Crystal & Symmetry & System & expt. & Functional & Remark & Result \\
\hline
CeCo₃B₂ & P6/mmm, no. 191 & - & - & vdW-DF3-opt2 & - & formation enthalpy -0.51 eV atom⁻¹ \\
NaI & Fm-3m & - & NaI (Fm-3m): highest zone-centre phonon = 115 cm⁻¹ (film, far-infrared transmission) & BLYP & without LO-TO splitting & ω$_{max}$(Γ) 82 cm⁻¹ \\
ottemannite Sn$_2$S$_3$ & #62 & - & formation enthalpy = -254.5 kJ/mol (powder, 298 K, Knudsen effusion mass loss) & RPBE & it relaxed far from the starting structure & formation enthalpy -0.37 eV atom⁻¹ \\
half-Heusler TiNiSn & #216 & - & a = 5.94 Å (half-Heusler) & PBE+D3 & - & unit-cell parameter a 5.880 Å \\
orthorhombic ZnSiN$_2$ & #33 & based on the r2SCAN crystal structure & - & HISS & - & computed energy band gap 5.79 eV \\
half-Heusler ZrNiSn & #216 & based on the r2SCAN crystal structure & band gap = 0.45 eV (half-Heusler, single crystal, optical reflectivity with Kramers-Kronig analysis) & HSE06 with spin-orbit coupling & - & computed energy band gap 0.58 eV \\
Ti2CS & P63/mmc & - & a = 3.209, c = 11.21 Å (Ti4C2S2 type, 298 K) & DFT (LDA) & - & unit-cell parameter a 3.141 Å; unit-cell parameter c 11.054 Å \\
Ag3VO4 & C2/c & - & - & HSE06+D3 & - & formation enthalpy -1.06 eV atom⁻¹ \\
SrCu$_2$O$_2$ & #141 & - & - & r2SCAN+D3 & - & formation enthalpy -1.52 eV atom⁻¹ \\
KZn₄(BO₃)₃ & P2/c, no. 13 & at the r²SCAN equilibrium geometry & - & r2SCANh & - & computed E$_g$^dir 4.40 eV \\
zinc-blende ZnS & #216 & - & longitudinal speed of sound = 5.51 km/s (β), transverse speed of sound = 2.56 km/s (sphalerite, mean value for mineral), Debye temperature = 352 K (sphalerite, 77 K) & AM05 & - & v$_L$ 5.42 km s⁻¹; shear sound velocity 2.92 km s⁻¹; θ$_{Debye}$ 357 K \\
TmNi2B2C & I4/mmm & - & - & revTPSS & - & formation enthalpy -0.55 eV atom⁻¹ \\
CrAs & #62 & - & a = 5.741, b = 3.486, c = 6.222 Å (diffraction, on the paper's own axes) & rev-vdW-DF2 & - & unit-cell parameter a 5.513 Å; cell length b 3.601 Å; unit-cell parameter c 6.088 Å \\
α-KLuW$_2$O$_8$ & - & - & - & revPBE+D3 & the highest of several in any direction & wavenumber of the LO mode at the zone centre 916 cm⁻¹ \\
KAg$_2$SbS$_4$ & #121 & - & - & r2SCAN+D3 & - & formation enthalpy -0.49 eV atom⁻¹ \\
iseite (Mn$_2$Mo$_3$O$_8$) & - & based on the r²SCAN + U crystal structure & - & DFT-HSE06 & - & computed energy band gap 2.62 eV \\
half-Heusler MnPtSn & #216 & - & volume = 20.47 Å³/atom (diffraction) & DFT-PBEsol & - & V/N 19.1 Å³ per atom \\
cubic KZnF$_3$ & - & - & C44 = 38.1 GPa & DFT-PBE & - & c$_{33}$ 116 GPa; c$_{44}$ 32.0 GPa; c$_{66}$ 32.0 GPa \\
Fe2Ge3 & P-4c2 & - & - & r2SCANh & - & magnetic moment 0.00 μB/atom \\
La$_3$Ni & #62 & - & formation enthalpy = -52.1 kJ/mol & AM05 & - & formation enthalpy -0.15 eV atom⁻¹ \\
pyrochlore Nd$_2$Zr$_2$O$_7$ & - & - & - & HSE06+D3 & without LO-TO splitting & ω$_{max}$(Γ) 780 cm⁻¹ \\
crednerite (CuMnO$_2$) & - & - & - & revPBE+D3 & - & formation enthalpy -1.07 eV atom⁻¹ \\
grossite CaAl$_4$O$_7$ & - & - & - & r2SCANh & - & computed E$_g$^dir 5.67 eV \\
ilmenite-type MgTiO$_3$ & - & - & formation enthalpy = -1570 kJ/mol (298 K, Kubaschewski's thermochemical tables) & r2SCAN+rVV10 & - & formation enthalpy -3.29 eV atom⁻¹ \\
WOF$_4$ & #2 & - & WOF4 (monoclinic, C2/m): formation enthalpy = -1445 kJ/mol & SCAN & - & formation enthalpy -2.75 eV atom⁻¹ \\
black orthorhombic CsPbI$_3$ & - & - & - & r2SCAN-L & - & computed E$_g$^dir 2.10 eV \\
rock-salt SnTe & - & - & band gap = 0.3 eV (rock-salt, 0 K, direct) & r2SCAN, corrected for spin-orbit coupling & - & computed E$_g$^dir 0.10 eV \\
Li$_2$In$_2$SiS$_6$ & #9 & - & - & rVV10 & - & formation enthalpy -0.91 eV atom⁻¹ \\
zircon-type NdVO$_4$ & - & - & - & DFT-PBE & - & maximum phonon frequency at Γ with the non-analytical term correction 915 cm⁻¹ \\
TiRh3 & Pm-3m & - & Debye temperature = 526 K (calorimetric) & rVV10 & - & v$_L$ 6.17 km s⁻¹; shear sound velocity 3.49 km s⁻¹; θ$_{Debye}$ 469 K \\
Pd & Fm-3m & - & volume = 14.75 Å³/atom (diffraction) & DFT-HSE06 & - & V/N 14.9 Å³ per atom \\
FeB-type YPt & #62 & - & - & r2SCAN+D4 & - & V/N 21.9 Å³ per atom \\